Calculated properties

crystal, space group, case, experiment, method, remark, result
hafnium niobium carbide (Hf2Nb2C3), C2/m, -, -, r2SCAN meta-GGA, -, "near-Fermi-level density of states (DOS, window half-width ≈ 0.2 eV) 0.296 states/eV per atom"
iron germanide (Fe7Ge), Fm-3m, same cell size and shape as Ni7Ge, -, DFT (PBEsol), -, "near-Fermi-level density of states (DOS, window half-width ≈ 0.2 eV) 1.450 states/eV per atom; near-EF spin polarization 7.51 %; largest local spin magnetic moment μ_spin 1.997 μ_B"
Pt2Si (diplatinum silicide), P6_3/mmc, -, -, AM05, -, "near-Fermi-level density of states (DOS, window half-width ≈ 0.2 eV) 0.380 states/eV per atom"
Nb4Au intermetallic, Fmmm, -, -, HLE17, -, "near-Fermi-level density of states (DOS, window half-width ≈ 0.2 eV) 0.921 states/eV per atom"
ScCr2Ge2, I4/mmm, -, -, r2SCAN meta-GGA, -, "near-Fermi-level density of states (DOS, window half-width ≈ 0.2 eV) 0.399 states/eV per atom; largest local spin magnetic moment μ_spin 3.111 μ_B"
silver bismuth selenide (Ag3BiSe4), I-42m, "(001) biaxial strain, ε = +2.4%", -, vdW-DF-cx, -, "near-Fermi-level density of states (DOS, window half-width ≈ 0.2 eV) 0.676 states/eV per atom; strain-induced change in total energy 1.253 meV per atom; mean in-plane normal stress in the tension-positive convention 0.288 GPa"
Pt3Se4Te2, Cm, -, -, rMS-RPBEl, -, "near-Fermi-level density of states (DOS, window half-width ≈ 0.2 eV) 0.302 states/eV per atom"
manganese iron hafnium silicide (MnFeHfSi2), I-4m2, -, -, DFT-LDA, -, "near-Fermi-level density of states (DOS, window half-width ≈ 0.2 eV) 0.741 states/eV per atom; near-EF spin polarization -39.91 %; Hill shear modulus 76.23 GPa; isotropic Young's modulus in the Voigt–Reuss–Hill (VRH) scheme 203.4 GPa; elastic stiffness c11 281.1 GPa; elastic stiffness c12 170.7 GPa"
ScNiBi2 intermetallic, P4/nmm, external pressure of 1.5 GPa, -, mBEEF, -, "near-Fermi-level density of states (DOS, window half-width ≈ 0.2 eV) 0.568 states/eV per atom"
ordered Ge0.125Si0.875, R-3m, "(0001) biaxial strain, ε = +2.4%", -, LDA+SOC, -, "near-Fermi-level density of states (DOS, window half-width ≈ 0.2 eV) 0.458 states/eV per atom"
MnZn4Cd2 intermetallic, I4/mmm, -, -, PBEsol+SOC, not the ground state, "near-Fermi-level density of states (DOS, window half-width ≈ 0.2 eV) 0.603 states/eV per atom; largest local spin magnetic moment μ_spin 2.710 μ_B; largest single-atom μ_orb (magnitude) 0.002 μ_B"
rhenium silicide (Re3Si), Fm-3m, same cell size and shape as Ti3Si, -, r2SCAN meta-GGA, -, "near-Fermi-level density of states (DOS, window half-width ≈ 0.2 eV) 0.835 states/eV per atom"
simple cubic tin, -, -, "Sn (I41/amd): Young's modulus = 50 GPa, Poisson's ratio = 0.33 (293 K, annealed); Sn (β (tetragonal), I41/amd): shear modulus = 20.6 GPa", DFT (PBEsol), -, "near-Fermi-level density of states (DOS, window half-width ≈ 0.2 eV) 0.570 states/eV per atom; Hill shear modulus 15.54 GPa; isotropic Young's modulus in the Voigt–Reuss–Hill (VRH) scheme 42.56 GPa; elastic stiffness c44 3.23 GPa; Poisson's ratio (Voigt–Reuss–Hill average) 0.369"
ReNi7 intermetallic, P-6m2, -, -, MS-B86bl, -, "near-Fermi-level density of states (DOS, window half-width ≈ 0.2 eV) 1.377 states/eV per atom"
Ti2Nb3Ru5 intermetallic, P4/mmm, -, -, DFT-LDA, -, "near-Fermi-level density of states (DOS, window half-width ≈ 0.2 eV) 0.949 states/eV per atom"
EuAg2Ga2 intermetallic, I4/mmm, -, -, WC, -, "near-Fermi-level density of states (DOS, window half-width ≈ 0.2 eV) 1.167 states/eV per atom; near-EF spin polarization 51.25 %; largest local spin magnetic moment μ_spin 6.676 μ_B"
Co2NiAl5 intermetallic, R-3m, -, -, MS-B86bl, -, "near-Fermi-level density of states (DOS, window half-width ≈ 0.2 eV) 0.618 states/eV per atom; near-EF spin polarization -46.54 %; largest local spin magnetic moment μ_spin 1.590 μ_B"
Hf2Ti2Cu3 intermetallic, P3m1, -, -, HISS, -, "near-Fermi-level density of states (DOS, window half-width ≈ 0.2 eV) 0.899 states/eV per atom"
Ni5AuIn2 intermetallic, I4/mmm, -, -, AM05, -, "near-Fermi-level density of states (DOS, window half-width ≈ 0.2 eV) 0.951 states/eV per atom; largest local spin magnetic moment μ_spin 0.115 μ_B"
A15 V3Ni, -, uniaxial [111] strain of -3%, -, vdW-DF2, -, "near-Fermi-level density of states (DOS, window half-width ≈ 0.2 eV) 1.480 states/eV per atom"
Cu4Al3 intermetallic, R3, -, -, DFT (PBEsol), -, "near-Fermi-level density of states (DOS, window half-width ≈ 0.2 eV) 0.269 states/eV per atom; relative energy vs. the Immm polymorph 32.91 meV per atom"
Ir3Co4 intermetallic, R3m, uniaxial [1-100] strain of +1%, -, DFT (PBEsol), -, "near-Fermi-level density of states (DOS, window half-width ≈ 0.2 eV) 1.188 states/eV per atom; near-EF spin polarization -28.03 %; largest local spin magnetic moment μ_spin 1.780 μ_B; strain-induced change in total energy 1.784 meV per atom; σ_uniaxial (tensile > 0) 4.653 GPa"
Y2Co2CAl2, C2/m, same cell size and shape as Y2Co2CSn2, -, DFT (PBEsol), -, "near-Fermi-level density of states (DOS, window half-width ≈ 0.2 eV) 0.574 states/eV per atom"
ScBi (scandium bismuthide), P2_13, -, -, mBEEF, -, "near-Fermi-level density of states (DOS, window half-width ≈ 0.2 eV) 0.664 states/eV per atom"
TiTaNb intermetallic, P3m1, -, -, r2SCAN meta-GGA, -, "near-Fermi-level density of states (DOS, window half-width ≈ 0.2 eV) 1.390 states/eV per atom; mean magnitude of the group velocity on the Fermi surface 3.049 10⁵ m/s; Hill shear modulus 49.42 GPa; isotropic Young's modulus in the Voigt–Reuss–Hill (VRH) scheme 134.6 GPa; elastic stiffness c11 225.7 GPa; elastic stiffness c12 140.2 GPa"
Sc2CdGa2 intermetallic, P4/mbm, -, -, r2SCAN meta-GGA, -, "near-Fermi-level density of states (DOS, window half-width ≈ 0.2 eV) 0.589 states/eV per atom"
TiRhCu2, I4/mmm, +3% uniaxial strain along [100], -, DFT (PBEsol), -, "near-Fermi-level density of states (DOS, window half-width ≈ 0.2 eV) 0.429 states/eV per atom; mean magnitude of the group velocity on the Fermi surface 3.747 10⁵ m/s; strain-induced change in total energy 4.266 meV per atom; σ_uniaxial (tensile > 0) 3.922 GPa"
niobium vanadium nitride (NbVN2), Pmm2, -, -, TPSS, -, "near-Fermi-level density of states (DOS, window half-width ≈ 0.2 eV) 0.124 states/eV per atom"
CaMgCo4 intermetallic, F-43m, uniaxial [001] strain of +1.5%, -, r2SCAN+rVV10, -, "near-Fermi-level density of states (DOS, window half-width ≈ 0.2 eV) 0.778 states/eV per atom; near-EF spin polarization -72.07 %; largest local spin magnetic moment μ_spin 1.714 μ_B"
SbAlPAs, R3m, -, -, rev-vdW-DF2, -, "near-Fermi-level density of states (DOS, window half-width ≈ 0.2 eV) 0.387 states/eV per atom; mean magnitude of the group velocity on the Fermi surface 8.559 10⁵ m/s"
V3Mo5 intermetallic, Im-3m, -, -, DFT (PBEsol), -, "near-Fermi-level density of states (DOS, window half-width ≈ 0.2 eV) 0.538 states/eV per atom; Hill shear modulus 95.71 GPa; isotropic Young's modulus in the Voigt–Reuss–Hill (VRH) scheme 255.1 GPa; elastic stiffness c11 445.6 GPa; elastic stiffness c12 158.8 GPa; elastic stiffness c44 72.61 GPa"
B2 cobalt monosilicide, -, -, -, r2SCAN+SOC, "doubtful: the average over energy may be far from the value at the Fermi level itself, and can even change the other way", "near-Fermi-level density of states (DOS, window half-width ≈ 0.2 eV) 0.536 states/eV per atom"